## NaCl-type scandium phosphide, under an applied pressure of 16 GPa
PBEsol results
volume: 16.0 Å³ per atom
lab value: ScP (Fm-3m) at ambient pressure: volume = 18.74 Å³/atom (diffraction)

## LaNi3 (R-3m), under uniaxial strain of +2% in the [1-100] direction
PBEsol results
volume: 14.7 Å³ per atom
lab value: unstrained LaNi3 (R-3m): volume = 15.56 Å³/atom (diffraction)

## AlB5P6 (P-62m), at 4 GPa
GFN1-xTB (tight binding) results
volume: 15.4 Å³ per atom

## BaIrO3 (barium iridate) (Pm-3m)
PBEsol results
volume: 12.9 Å³ per atom
lab value: volume = 13.79 Å³/atom (diffraction)

## Mg2CrIr5C2 (P4/mbm)
PBE results
volume: 13.1 Å³ per atom

## RuAl2 (I4/mmm)
PBE results
volume: 14.0 Å³ per atom

## cubic CaVO3, under an applied pressure of 3 GPa
CHGNet 0.3.0 (machine-learned potential) results
volume: 11.2 Å³ per atom

## rocksalt hafnium carbide (Fm-3m), under uniaxial strain of -3% in the [001] direction
PBEsol results
volume: 12.0 Å³ per atom